First-principles data

At the GGA-PBEsol level, orthorhombic MoZrGeSi3 [Amm2] (-2.25% uniaxial deformation along [100]) shows a mean atomic volume of 15 A^3/atom.
At the rev-vdW-DF2 level, orthorhombic RuAsSb [Pmn21] shows a minimum optical phonon frequency ω_min at the Γ point (imaginary modes negative) of 93.87 cm^-1.
According to GGA-PBE, orthorhombic NbRuO4 [Cmmm] has a density of electronic states g(E) within roughly 0.2 eV on either side of the Fermi level of 0.639 states/eV per atom.
At the GGA-PBE level, monoclinic GaInSc2O6 [Cm] (+1.5% uniaxial deformation along [010], cell otherwise fixed) shows an electron effective mass m* of 0.44 m₀.
According to PBE+D3(BJ), trigonal Ga2SiTe [P3m1] ((0001) plane strained biaxially by +2%) (remark: without LO-TO splitting) has an ω_max(Γ) of 355 cm^-1.
According to GGA-PBEsol, Li8HfO6 [R-3] (+1.6% biaxial strain in the (0001) plane) has a strain energy of 2.656 meV per atom and a mean in-plane stress (negative in compression) of 3.143 GPa.
According to DFT-LDA, a sheet of ZrSSe (+2% biaxial strain in its plane) (remark: doubtful) has an ionization energy of 5.9 eV.
At the DFT-LDA level, Cd2ZnSTe2 [Imm2] (-2% biaxial strain in the (001) plane) shows a mean atomic volume of 27 A^3/atom.
According to DFT-LDA, tetragonal CaFCl [P4/nmm] ((001) plane strained biaxially by -0.75%) has an a of 3.752 Å, a lattice parameter c of 6.695 Å, a density ρ of 3.332 g/cm^3, a mean nearest-neighbour distance of 2.481 Å, a shortest F–neighbor distance in the first coordination shell of 2.291 Å and a largest F–ligand distance in the first coordination shell of 2.291 Å. In experiments on unstrained CaFCl (PbFCl type, P4/nmm), a = 3.9 Å.
At the GGA-PBEsol level, MnCoSn4 [I422] (remark: not the ground state) shows a ΔEf of 0.0 eV atom⁻¹.
According to MS2, orthorhombic Ti2NBr [Pmm2] has a density of electronic states g(E) within roughly 0.2 eV on either side of the Fermi level of 0.504 states/eV per atom and a Fermi-surface average of vF of 2.354 10⁵ m/s.
At the GFN1-xTB (tight binding) level, rhombohedral ordered Ge0.2Si0.8C [R3m] shows an electron effective mass m* of 0.56 m₀.
According to GGA-PBEsol, monoclinic Li3Na3Cl4I2 [P2/m] ((100) plane strained biaxially by +3%) has a harmonic mean of the directional hole effective masses of 0.602 m₀, a strain energy of 4.748 meV per atom and a mean in-plane stress (negative in compression) of 1.240 GPa.
According to PET-OMat-S (machine-learned potential), rhombohedral FeNiLuO4 [R3m] ((0001) plane strained biaxially by -2%) has a strain energy of 8.256 meV per atom and a mean in-plane stress (negative in compression) of -5.562 GPa.
According to GGA-PBEsol, InGa3P4 [R3m] has a mean atomic volume of 21 A^3/atom.
According to GFN1-xTB (tight binding), Al2PAs [Cm] (-0.8% biaxial strain in the (001) plane) has a strain energy of 1.266 meV per atom and a mean in-plane stress (negative in compression) of -1.194 GPa.
According to HSE03, antifluorite rubidium oxide [Fm-3m] has a calculated smallest valence-to-conduction band gap at the same k-point of 3.288 eV.
According to GGA-PBE, fcc iridium [Fm-3m] has a mean atomic volume of 14 A^3/atom. In the lab, it shows a volume of 14.15 Å³/atom (diffraction).
According to HSE06@PBE, cubic Zr2SrBaO6 [Fm-3m] (shear strain of +3.38% between the [110] and [001] directions) has a calculated energy band gap of 5.0 eV.
At the GGA-PBE level, monoclinic Bi2TlRbO4 [C2] (+2% uniaxial deformation along [100], cell otherwise fixed) (remark: doubtful: the k-points may have missed a band edge, or a crossing of bands) shows an electron effective mass m* of 0.67 m₀.
According to GGA-PBEsol, monoclinic VTi2NbS8 [P2/m] has a density ρ of 3.881 g/cm^3, a mean nearest-neighbour distance of 2.362 Å, an a of 5.315 Å, a b-axis length of 3.286 Å, a lattice parameter c of 12.15 Å and an angle between the a and c axes of the conventional cell of 90.57 °.
According to r²SCAN+rVV10, orthorhombic TiZrHf2O8 [Amm2] has a calculated smallest valence-to-conduction band gap at the same k-point of 3.315 eV.
At the PET-OMat-S (machine-learned potential) level, tetragonal PZT 50/50 (Pb2ZrTiO6) [I4/m] ((110) plane strained biaxially by +1%) shows a mean atomic volume of 14 A^3/atom.
At the GGA-PBE level, a 2D sheet of LiO4Br shows an E_vac − E_CBM of 5.1 eV.